Computed values

Crystal & Space group & Case & measured & Method & Atomic volume [Å³/atom] \\
\hline
tetragonal beryllium copper titanium selenide (BeCu$_2$TiSe$_4$) & #121 & - & - & PET-OMAD-S (machine-learned potential) & 20.0 \\
tetragonal Mg-Ni compound MgNi$_8$ & #139 & - & - & GGA-PBEsol & 10.9 \\
hexagonal Sc$_3$Sb$_2$Te & #194 & -1% uniaxial strain along [1-100] & - & r²SCAN & 25.5 \\
BiAs5S2Te7 & Cm & - & - & r²SCAN+D3(BJ) & 27.7 \\
MgMoO4 & I41/a & - & MgMoO4 (C2/m): volume = 13.23 Å³/atom (293 K, diffraction) & r²SCAN & 10.9 \\
triclinic silver bismuth sulfide (AgBiS) & #1 & - & - & GGA-PBEsol & 24.8 \\
beta-cesium lead bromide & - & -1.2% biaxial strain in the (001) plane & unstrained CsPbBr3 (Pnma): volume = 39.83 Å³/atom (diffraction) & r²SCAN & 40.1 \\
NaCl-type neptunium monoselenide & - & - & - & HSE06 & 24.5 \\
orthorhombic Y-Cd compound YCd$_4$ & #51 & - & - & HSE06 & 23.6 \\
orthorhombic Ru-Co-Al compound RuCo$_4$Al$_5$ & #65 & - & - & GGA-PBEsol & 11.7 \\
rhombohedral Co-Rh-Al compound CoRhAl$_6$ & #160 & - & - & GGA-PBEsol & 14.7 \\
trigonal In$_7$GaSb$_5$As$_3$ & #156 & at 4 GPa & - & GGA-PBEsol & 29.3 \\